DFT results

1. tetragonal ordered Li2Se0.5S0.5 in P4/mmm: PET-OMat-S (machine-learned potential) V/N 16.7 Å³ per atom
2. hexagonal MoVN2 in P-6m2: PET-OMAD-S (machine-learned potential) V/N 9.1 Å³ per atom
3. δ-CuTi: DFT (PBE) V/N 14.4 Å³ per atom; vs measured: volume = 14.08 Å³/atom (diffraction)
4. marcasite-type FeSe2 in Pnnm, uniaxial strain ∥ [001]: +2%: PET-OMat-S (machine-learned potential) V/N 16.8 Å³ per atom; vs measured: unstrained FeSe2 (Pnnm): volume = 16.48 Å³/atom (50 K, diffraction)
5. MgCu2-type Al2La: SCAN V/N 22.3 Å³ per atom
6. tetragonal NaO4Re in I41/a: PET-OMAD-S (machine-learned potential) V/N 14.0 Å³ per atom
7. ZrNb2C in P63/mmc: DFT (LDA) V/N 15.8 Å³ per atom
8. cubic Laves phase Pt2La: DFT (LDA) V/N 19.0 Å³ per atom; vs measured: volume = 19.58 Å³/atom (diffraction)
9. Hf2Si in I4/mcm: DFT (r2SCAN) V/N 18.5 Å³ per atom
10. CuI in Cmcm: DFT (PBEsol) V/N 23.1 Å³ per atom; vs measured: CuI (F-43m): volume = 27.74 Å³/atom (diffraction)
11. tetragonal Al4CuIr in I422: PET-OMAD-S (machine-learned potential) V/N 15.0 Å³ per atom
12. delafossite AgInO2 in R-3m, +3.6% biaxial strain in the (0001) plane: DFT (PBEsol) V/N 15.4 Å³ per atom; vs measured: unstrained AgInO2 (R-3m): volume = 14.63 Å³/atom (diffraction)
13. tetragonal NiZr2 in I4/mcm, under 6 GPa: DFT (PBE) V/N 17.6 Å³ per atom; vs measured: NiZr2 (I4/mcm) at ambient pressure: volume = 18.32 Å³/atom (diffraction)
14. tetragonal AuAgMg2Sb2 in P-4m2: DFT (PBEsol) V/N 22.5 Å³ per atom
15. tetragonal IrCaSi3 in I4mm: DFT (PBEsol) V/N 17.1 Å³ per atom
16. ScInAlN3 in P3m1: SevenNet-0 (machine-learned potential) V/N 11.1 Å³ per atom
17. hexagonal HfP2 in P6/mmm: DFT (PBEsol) V/N 15.6 Å³ per atom
18. CaRu2P2 in I4/mmm: DFT (r2SCAN) V/N 16.1 Å³ per atom
19. wurtzite ZnTe in P63mc: r2SCAN+D3(BJ) V/N 27.8 Å³ per atom; vs measured: volume = 27.59 Å³/atom (diffraction)
20. Au2CuAl in I-4m2: DFT (r2SCAN) V/N 15.1 Å³ per atom
21. cubic BaF2 in Fm-3m, under 2 GPa: DFT (r2SCAN) V/N 19.3 Å³ per atom; vs measured: BaF2 (Fm-3m) at ambient pressure: volume = 19.86 Å³/atom (diffraction)
22. tetragonal AlNaGe in P4/nmm: DFT (PBEsol) V/N 21.1 Å³ per atom; vs measured: volume = 21.46 Å³/atom (diffraction)
23. CaC2-I in I4/mmm, -3% uniaxial strain along [110]: DFT (PBEsol) V/N 15.0 Å³ per atom; vs measured: unstrained CaC2 (P-1): volume = 16.32 Å³/atom (diffraction)
24. ZrNbCN in I41md: DFT (LDA) V/N 11.4 Å³ per atom
25. AlB2-type NbB2 in P6/mmm: rev-vdW-DF2 V/N 9.2 Å³ per atom
26. AlYO3 in P3m1: DFT (PBEsol) V/N 11.8 Å³ per atom; vs measured: AlYO3 (P63/mmc): volume = 12.34 Å³/atom (diffraction)
27. ScInN2 in P3m1, +2.4% biaxial strain in the (0001) plane: DFT (PBE) V/N 15.5 Å³ per atom
28. cubic Al4RuCo3 in Im-3m: PET-OMAD-S (machine-learned potential) V/N 11.8 Å³ per atom
29. Re in Fm-3m: DFT (LDA) V/N 14.4 Å³ per atom; vs measured: Re (P63/mmc): volume = 14.71 Å³/atom (diffraction)
30. calcite (CaCO3), uniaxial strain ∥ [0001]: -1.5%: DFT (PBEsol) V/N 12.1 Å³ per atom; vs measured: unstrained CaCO3 (R-3c): volume = 12.27 Å³/atom (diffraction)
31. 1T-PdTe2, under biaxial strain of -2.4% in the (0001) plane: RPBE V/N 25.4 Å³ per atom; vs measured: unstrained PdTe2 (P-3m1): volume = 23.90 Å³/atom (113 K, diffraction)
32. C15 Al2Ca in Fd-3m: DFT (PBEsol) V/N 20.9 Å³ per atom; vs measured: volume = 21.49 Å³/atom (diffraction)